Calculations on NbO5Ta (space group Pm) (+2% (010) biaxial strain, out-of-plane dimension fixed) with PBE yield a calculated E_gap of 1.96 eV.
Calculations on AlGaInP3 (space group P3m1) with PET-MAD-S 1.6 (machine-learned potential) yield a lowest optical-branch frequency at the BZ center (negative for an imaginary mode) of 61.62 cm⁻¹.
Calculations on FeNbS4 (space group P-6m2) with rVV10 yield a mean atomic volume of 18.4 Å^3/atom.
Calculations on SeTeZn2 (space group P3m1) with r2SCAN yield an average electron effective mass of 0.13 m_0.
With PBEsol, we obtain for Ta2W (space group Fmmm) (+1.5% uniaxial strain parallel to [100]) an average DOS within approximately ±0.2 eV of the Fermi level of 0.911 states/eV per atom, a mean Fermi velocity ⟨v_F⟩ of 5.653 10⁵ m/s, a strain energy of 2.636 meV atom⁻¹ and a stress along the uniaxial loading direction (positive for tension) of 3.291 GPa.
Calculations on EuGe2Zn2 (space group I4/mmm) (at a pressure of 0.5 GPa) with PBE yield an a-axis length of 4.267 Å, a c-axis lattice parameter of 10.92 Å, a ρ_calc of 7.150 g/cm³, an average nearest-neighbor distance of 2.706 Å and an average distance from the Eu site to its 16 nearest neighbors of 3.370 Å. In the lab, EuGe2Zn2 (I4/mmm) at ambient pressure shows a = 4.348, c = 10.589 Å (single crystal, single-crystal X-ray diffraction).
With PBE+D3(BJ), we obtain for tetradymite-type Sb2SeTe2 (space group R-3m) (+3% (0001) biaxial strain) an a-axis length of 4.314 Å, a c-axis lattice parameter of 28.34 Å, a ρ_calc of 6.300 g/cm³, an average nearest-neighbor distance of 3.015 Å, a d_min(Sb–first shell) of 3.014 Å and a distance from Sb to its farthest first-shell neighbor of 3.021 Å. As measured, unstrained Sb2SeTe2 (R-3m) has a = 4.188, c = 29.937 Å (302 K, diffraction).
Calculations on CrMoN2 (space group P63/mmc) (+3.6% biaxial strain in the (0001) plane, other dimensions held) with PBEsol yield an average nearest-neighbor distance of 2.097 Å, a d_min(N–first shell) of 2.065 Å and a distance from N to its farthest first-shell neighbor of 2.193 Å.
Calculations on AlN (at a pressure of 5 GPa) with HSE06 yield a calculated minimum direct energy gap of 5.775 eV. When AlN (2H wurtzite, P63mc) at ambient pressure is measured, the band gap is 6.3 eV (direct).
Calculations on Al2BiP (space group R-3m) with PBEsol (remark: without LO-TO splitting) yield a highest-frequency Γ mode without LO–TO splitting of 292 cm⁻¹.
With Stillinger-Weber (force field), we obtain for S2TeZn3 (space group I-4m2) (-3% (001) biaxial strain) (remark: without LO-TO splitting) a highest-frequency Γ mode without LO–TO splitting of 455 cm⁻¹.
With PBE, we obtain for CdNi2Y6 (space group Immm) a net magnetization of 0.00 μB per atom.
With PBEsol, we obtain for C14 YOs2 (space group P63/mmc) an average DOS within approximately ±0.4 eV of the Fermi level of 0.924 states/eV per atom.
With LDA, we obtain for C2Ge2HfSi3 (space group P3m1) (at a pressure of 8 GPa) an average DOS within approximately ±0.2 eV of the Fermi level of 0.260 states/eV per atom.
With PET-OMAD-S (machine-learned potential), we obtain for Al3GaO6 (space group R3) (+2% uniaxial strain parallel to [11-20]) a mean atomic volume of 8.9 Å^3/atom.
With PBEsol+D3(BJ), we obtain for Al3As2InP2 (space group I212121) (remark: doubtful: it includes the strain energy of another functional's geometry) a configurational energy (Pmm2 ordering taken as zero) of -4.927 meV atom⁻¹.
With PBE, we obtain for As2Ga3P (space group I-4m2) an elastic modulus C33 of 107.8 GPa, an elastic modulus C44 of 53.49 GPa, a VRH Poisson's ratio of 0.239, an empirically estimated Vickers hardness of 6.451 GPa, a speed of sound (longitudinal, polycrystalline) of 5.160 km s⁻¹ and a polycrystalline shear wave velocity of 3.021 km s⁻¹.
With PBEsol, we obtain for GeHf2N4 (space group Pm) (remark: doubtful) a hole eff. mass (directional harmonic avg.) of 2.216 m_0.
Calculations on Hf3InN4 (space group Pm-3m) with PBE (remark: doubtful: the average over energy may be far from the value at the Fermi level itself, and can even change the other way) yield an average DOS within approximately ±0.2 eV of the Fermi level of 0.277 states/eV per atom.
Calculations on CdSeTeZn (space group P3m1) (+2.25% (11-20) biaxial strain, out-of-plane dimension fixed) with PET-OMAD-S (machine-learned potential) yield a strain energy of 9.678 meV atom⁻¹ and an avg. in-plane stress (+ = tension) of 2.334 GPa.
With r2SCAN, we obtain for BiPt (space group Pm-3m) (remark: doubtful: it includes the strain energy of another functional's geometry) a relative energy E_rel (reference: P63/mmc structure) of 301.0 meV atom⁻¹.
With PBE, we obtain for N6NbTa5 (space group Cm) (at a pressure of 10 GPa) an average DOS within approximately ±0.4 eV of the Fermi level of 0.110 states/eV per atom.
With MACE-MPA-0+D3(BJ) (machine-learned potential), we obtain for MgO8Sn7 (space group I4mm) a G_VRH of 22.71 GPa, a VRH-averaged elastic modulus E of 60.42 GPa, an elastic modulus C11 of 97.56 GPa, an elastic modulus C12 of 81.63 GPa, an elastic modulus C13 of 36.45 GPa and an elastic modulus C33 of 65.66 GPa.
With r2SCAN, we obtain for Si5Sn3 (space group C2/c) (ε = -3.6% along [100], all other strain components zero) a calculated E_gap of 0.46 eV.